Simulation summary

A15 triniobium germanide was studied in PET-OMat-S (machine-learned potential), where its mean atomic volume equals 17.3 A^3/atom. In the lab, it shows a volume of 17.25 Å³/atom (diffraction).
The (110) surface of La2InGe (lanthanum indium germanide) (Amm2) (thickness t = 9.4 Å) was studied in r²SCAN+SOC (remark: doubtful: it includes the strain energy of another functional's geometry), where its surface energy equals 0.81 J/m2.
The (010) surface of BeCuGaSe3 (Cm) (3.8 Å film) was studied in PBEsol, where its VBM depth below vacuum equals 5.35 eV.
Fe2Pd8Ag (C2/m) was studied in r²SCAN (remark: without LO-TO splitting), where its highest-frequency Γ mode without LO–TO splitting equals 216 cm-1.
Within HSE06, the (110) surface of Tl5BiSe4 (thallium bismuth selenide) (C2/m) (thickness t = 8.3 Å) is found to have an E_vac − E_CBM of 2.84 eV.
Cu2HfSe3 (copper hafnium selenide) (P-1) was studied in HSE06, where its calculated widest band gap in the vicinity of the Fermi level equals 1.279 eV and its calculated E_LUMO − E_HOMO equals 1.279 eV.
Within r²SCAN, VWN2 (vanadium tungsten nitride) (P3m1) is found to have an a-axis lattice constant of 2.810 angstrom and a unit-cell parameter c of 16.48 angstrom.
Within Hartree-Fock, Cd substituting for Al (site 2 of 2) in InAl2N3 (R3) (1 in 8) is found to have a maximum local spin moment of 0.371 μ_B.
Within HISS, the (010) surface of Mn2ZrWO8 (manganese zirconium tungsten oxide) (Cmmm) (thickness t = 10.5 Å) (remark: not the ground state; doubtful: it includes the strain energy of another functional's geometry) is found to have a surface energy of 0.29 J/m2.
A Sc_Lu center in intermetallic LuCuIn (P31m) (1 of 9 replaced) was studied in r²SCAN, where its DOS within ~0.4 eV of E_F equals 0.369 states/eV per atom.
BiTeO3I (P21/c) was studied in DD-r²SCANH, where its calculated widest band gap in the vicinity of the Fermi level equals 4.006 eV and its calculated E_LUMO − E_HOMO equals 4.006 eV.
Within PBEsol, the (010) surface of IrIn3 (Pnma) (12.5 Å film) is found to have a DOS within ~0.2 eV of E_F of 0.621 states/eV per atom.
In2ZrF6 (C2/m) was studied in HSE06, where its a-axis lattice constant equals 7.106 angstrom, its b lattice parameter equals 7.803 angstrom, its unit-cell parameter c equals 7.482 angstrom, its mass per unit volume equals 3.782 g/cc, its mean nearest-neighbour distance equals 2.137 angstrom and its conventional unit-cell parameter β equals 113.0 degrees.
EuSnF7 (europium tin fluoride) (P21) was studied in PBEsol, where its minimum atomic pair distance r_min equals 1.969 angstrom.
The (11-20) surface of Pb2CdSn2S5 (lead cadmium tin sulfide) (R-3m) (thickness t = 4.1 Å) was studied in LDA, where its E_vac − E_CBM equals 3.63 eV.
Mg2NiCu (Fm-3m) was studied in MACE-MPA-0 (machine-learned potential), where its bulk modulus B_0 equals 73 GPa.
Within r²SCAN, the intermetallic V3W3Mo2 (010) surface (Immm) (thickness t = 4.4 Å) is found to have a mean nearest-neighbour distance of 2.498 angstrom, a film thickness t from the outermost nuclear positions of 2.266 angstrom and a minimum atomic pair distance r_min of 2.438 angstrom.
Within r²SCAN, the intermetallic RhNi4Al5 (110) surface (P4/mmm) (thickness t = 4.1 Å) is found to have a surface energy of 1.88 J/m2.
Within HSE06+D3(BJ), Sn substituting for Sb in PoSbI (C2/m) (1 in 12) is found to have a calculated widest band gap in the vicinity of the Fermi level of 0.297 eV and a calculated E_LUMO − E_HOMO of 0.000 eV.
Within PBEsol, the θ-tantalum(III) nitride (11-20) surface (thickness t = 5.9 Å) is found to have a surface energy of 3.38 J/m2.
the intermetallic Ti4Fe (100) surface (I4/m) (thickness t = 3.5 Å) was studied in PBEsol, where its surface energy equals 2.33 J/m2.
Within HISS, Y5SiSe5 (C2/m) is found to have a calculated band gap of 0.00 eV.
Within TM, intermetallic Mn2CoAl (F-43m) (remark: doubtful: the moment doesn't fit the electron count, so bands are partly filled on this k-mesh) is found to have a maximum local spin moment of 3.450 μ_B.
Within LDA, Sc2Zn2Si (C2/m) is found to have a mean atomic volume of 16.0 A^3/atom.
A neutral H interstitial in Sr2CuSi (R3m) (28-atom cell) was studied in r²SCAN, where its DOS within ~0.4 eV of E_F equals 0.551 states/eV per atom.
Within TM, a V_Hg× center (site 1 of 2) in Cd2HgSeTe2 (P3m1) (36-atom simulation cell) (remark: doubtful) is found to have a total magnetic moment per cell of 0.274 μ_B and a maximum local spin moment of 0.042 μ_B.
Within PET-MAD-S 1.6 (machine-learned potential), the intermetallic Au2Sn3 (10-11) surface (R-3c) (thickness t = 11.7 Å) is found to have a surface energy of 0.52 J/m2.
In2SnTeO8 (Cmmm) was studied in PBEsol (remark: without LO-TO splitting), where its highest-frequency Γ mode without LO–TO splitting equals 729 cm-1.
A neutral N vacancy (next to 3 Hf and 3 Ti) in Hf2Ti2N3 (P-1) (35-atom cell, from the pure elements) was studied in PET-MAD-S 1.6 (machine-learned potential), where its defect formation enthalpy ΔH_f equals 4.35 eV.
Within r²SCAN, Mg3Cd3Se4Te2 (P3m1) is found to have an a-axis lattice constant of 4.382 angstrom and a unit-cell parameter c of 21.47 angstrom.
Within PBEsol+SOC, Au substituting for Si (site 2 of 2) in α-Si3N4 (P31c) (1 in 12) (remark: doubtful) is found to have a total magnetic moment per cell of 0.482 μ_B, a maximum local spin moment of 0.092 μ_B and a maximum absolute local orbital moment of 0.081 μ_B.
TaNb2C3 (tantalum niobium carbide) (P4/nmm) was studied in SG4 (remark: doubtful: it includes the strain energy of another functional's geometry), where its ΔH_f equals -0.66 eV per atom.